DFT results

According to LAK, a sheet of ZnGeBr5Cl (remark: doubtful) has a CBM depth below vacuum of 5.14 eV. At the HSE06@PBE level, cubic tin(IV) sulfide (Fd-3m) shows a calculated band gap Eg of 2.02 eV. In experiments on SnS2 (P-3m1), the band gap is 2.1 eV (n-type). According to DFT (PBEsol), tetragonal Al2SbAs (P-4m2) has a stiffness matrix element C13 of 43.24 GPa, a stiffness matrix element C33 of 88.62 GPa, a stiffness matrix element C44 of 41.37 GPa, an isotropic Poisson ratio (VRH) of 0.264, an empirical Vickers hardness estimate of 4.956 GPa and a polycrystalline longitudinal sound velocity of 5.121 km s⁻¹. According to PBE+U, tetragonal CsNa2NiF5 (P4/mbm) has a volume of 16.2 Å³ per atom. At the HSE03 level, cubic BST50 (Fm-3m) shows a calculated band gap Eg of 2.94 eV. Measurements on Ba0.5Sr0.5TiO3 (alloy, Pm-3m) find an optical gap of 3.05 eV (film, spin-coated at 5500 rpm on Si(100), annealed 850 C, reflectance Tauc plot). At the GLLB-SC level, monoclinic Hg3Bi2S2Cl8 (C2/m) (-1% biaxial strain parallel to (001)) shows a calculated band gap Eg of 4.89 eV. In experiments on unstrained Hg3Bi2S2Cl8 (C2/m), the optical gap is 3.26 eV (at an unstated temperature, by optical measurement). At the DFT (PBE) level, monoclinic K2Hg3Ge2Se8 (C2) shows a crystallographic density Dx of 5.067 g cm⁻³, a mean NN distance of 2.555 Å, a lattice constant a of 10.26 Å, a b-axis lattice constant of 9.079 Å, a unit-cell edge length c of 10.27 Å and a β (conventional cell) of 93.68 degrees. Experimentally, K2Hg3Ge2Se8 (orthorhombic) has a density of 5.659 g/cm³ (calculated from X-ray cell). At the PBE+D3(BJ) level, orthorhombic Mo3WSe8 (Imm2) (+1.2% biaxial strain parallel to (010)) (remark: doubtful) shows an average electron effective mass of 0.56 m_0. According to r2SCAN+SOC, a 2D sheet of hafnium diselenide has a CBM depth below vacuum of 5.46 eV. At the DFT (PBE) level, AlNbO4 (P-4m2) shows a crystallographic density Dx of 5.062 g cm⁻³, a mean NN distance of 1.909 Å, a lattice constant a of 3.402 Å, a unit-cell edge length c of 5.213 Å and an average distance from the Al site to its 4 nearest neighbors of 1.910 Å. According to PET-MAD-S 1.6 (machine-learned potential), rhombohedral LiPTe2 (R3m) has a volume of 29.8 Å³ per atom. At the PBEsol+D3(BJ) level, tetragonal Na2SrSiS4 (I-42m) (remark: doubtful: it includes the strain energy of another functional's geometry) shows a ΔHf of -1.42 eV atom⁻¹. At the PET-OMat-S (machine-learned potential) level, a sheet of Si shows a lowest Γ-point phonon frequency excluding acoustic modes (imaginary reported as negative) of -129.2 1/cm. According to DFT (PBE), Zr (Fm-3m) has a DOS near EF (about ±0.2 eV) of 1.511 states/eV per atom, an avg. Fermi velocity vF of 4.801 10⁵ m/s and a total energy with respect to the body-centered cubic phase of -41.01 meV atom⁻¹. At the SevenNet-0 (machine-learned potential) level, monoclinic MoPAs (Cm) (uniaxial strain ε = +2.4% along [100]) shows an E_strain of 3.190 meV atom⁻¹ and a uniaxial stress (tension positive) of 2.597 GPa. At the DFT (PBE) level, trigonal Al3AsSb2 (P3m1) (uniaxial strain ε = +1.5% along [11-20]) (remark: doubtful: the gap is so narrow that the bands may be crossed or inverted) shows a calculated Eg (direct) of 0.074 eV. According to DFT (PBEsol), orthorhombic AgCd2InS4 (Pmn21) has a directional harmonic mean hole mass ⟨1/mh*⟩⁻¹ of 0.282 m_0. According to DFT (PBEsol), wurtzite aluminium phosphide (at 2 GPa) has a volume of 20.0 Å³ per atom. According to DFT-LDA, trigonal Be2SbI (P3m1) has a volume of 23.6 Å³ per atom. At the DFT (PBEsol) level, YScGa2O6 (P21/c) shows an average electron effective mass of 0.38 m_0. At the PBE+D3 level, orthorhombic SnSi3C2Ge2 (Amm2) (at 1.5 GPa) shows a DOS near EF (about ±0.2 eV) of 0.204 states/eV per atom. According to DFT (PBEsol), Li4HfCO6 (C2) (at 16 GPa) has a calculated Eg (direct) of 4.327 eV. According to PET-OMat-S (machine-learned potential), monoclinic Hf2VN3 (P2/m) has a volume of 11.0 Å³ per atom. At the DFT-LDA level, WSe3 (Pm-3m) (remark: doubtful: it includes the strain energy of another functional's geometry) shows a ΔHf of 0.26 eV atom⁻¹.